Calculated properties

According to r²SCAN, NaAlSiO4 (space group I-4, #82) has a B of 62 GPa, a modulus of elasticity in shear of 36 GPa and a Young's modulus E of 90 GPa. Experiment gives NaAlSiO4 (calcium ferrite type, Pnma) a bulk modulus of 185 GPa (polycrystal, third-order Birch-Murnaghan fit, K' refined, diamond anvil cell XRD). Experiment gives NaAlSiO4 (nepheline, P63) a shear modulus of 31.2 GPa (natural mineral, Vishnevya Mts) and a Young's modulus of 70.1 GPa (natural mineral, Southeast Tuva).

According to r2SCAN+U, Na3AgFe2O6 (space group C2/m) has a volumetric mass density of 4.80 g cm⁻³ and a decomposition energy (negative if stable) of 52 meV/atom.

According to r2SCAN+rVV10, LaScAs (space group I4/mmm, #139) has an average volume per atom of 24.9 Å^3/atom.

At the PBE level, MoS2 (space group P63/mmc, #194) shows an average volume per atom of 22.1 Å^3/atom. As measured, MoS2 (R3m) has a volume of 17.73 Å³/atom (diffraction).

According to r²SCAN, NpPd2Ge2 (space group I4/mmm, #139) has a volumetric mass density of 10.55 g cm⁻³, a decomposition energy (negative if stable) of -19 meV/atom, a cohesive energy per atom of 4.78 eV per atom and an electronic density of states at the Fermi level N(E_F) of 0.52 per eV per atom.

According to r2SCAN+rVV10, Na4ZnAs2 (space group R-3m) has a computed band gap of 0.99 eV.

At the PBE0 level, CsFeO2 (space group I-42d) shows a magnetic moment per atom of 0.00 μB/atom.

At the r²SCAN level, NaAg(NO2)2 (space group Fdd2) shows an enthalpy of formation of -0.55 eV per atom.

According to r2SCAN+U, CdMnO2 (space group P4/mmm) has a volumetric mass density of 6.81 g cm⁻³ and a decomposition energy (negative if stable) of 47 meV/atom.

According to HSE06, CrV3Se4 (space group P2/m, #10) has a computed min. direct gap of 1.17 eV.

According to HSE06, PdB2S4 (space group P42/mnm, #136) has a computed min. direct gap of 1.94 eV.

According to r2SCAN+U, Sr2NiRhO6 (space group I4/m) has a computed min. direct gap of 0.48 eV.

At the a learned potential, at 300 K with vibrations, on a structure that the potential relaxed and DFT didn't level, Hf14Sn (space group R-3) shows a vibrationally corrected equilibrium volume at 300 K (machine learning interatomic potential) of 22.41 Å^3/atom.

At the r²SCAN level, Ca2NiN2 (space group I4/mmm, #139) shows a maximum local moment m_max of 1.09 μ_B, a net magnetization of 0.00 T and an energy of the lowest non-ferromagnetic order relative to the ferromagnetic state of -61 meV per magnetic atom.

At the r2SCAN+U+rVV10 level, RaMnO(BO3) (space group Pnma, #62) shows an enthalpy of formation of -2.66 eV per atom.

According to r²SCAN, Rh10Pt2As3 (space group Cmmm) has a volumetric mass density of 12.17 g cm⁻³, a decomposition energy (negative if stable) of 74 meV/atom, a cohesive energy per atom of 5.21 eV per atom and an electronic density of states at the Fermi level N(E_F) of 0.97 per eV per atom.

According to r²SCAN, Rh2O3(II)-type Ga2O3 has a volumetric mass density of 6.63 g cm⁻³, a decomposition energy (negative if stable) of 77 meV/atom and a cohesive energy per atom of 4.85 eV per atom. Experimentally, Ga2O3 (C2/m) has a cohesive energy of 4.94 eV per atom (heats of formation). Experimentally, Ga2O3 (α, R-3c) has a density of 6480 kg/m³.

According to HSEsol, CsPbBr3 (space group C2/c, #15) has a computed band gap of 3.88 eV.

At the r²SCAN level, MoPt3 (space group Pmmm, #47) shows an average volume per atom of 15.2 Å^3/atom.

According to HSEsol, SrHgO2 (space group P63/mmc) has an average volume per atom of 19.7 Å^3/atom. Experimentally, SrHgO2 (P3221) has a volume of 20.14 Å³/atom (diffraction).

At the DD-RSH-CAM with spin-orbit coupling level, BiMg2AlSe5 (space group P3m1) shows a computed band gap of 1.57 eV.

According to r2SCAN+D4, Ga2SeS (space group R3m) has a volumetric mass density of 4.50 g cm⁻³ and a decomposition energy (negative if stable) of 12 meV/atom.

At the r²SCAN level, ZnBe2N2 (space group P-4m2, #115) shows a volumetric mass density of 4.41 g cm⁻³ and a cohesive energy per atom of 4.52 eV per atom.

According to r2SCAN+rVV10, Ca4PbO5 (space group R-3m, #166) (no spin) has an enthalpy of formation of -2.82 eV per atom.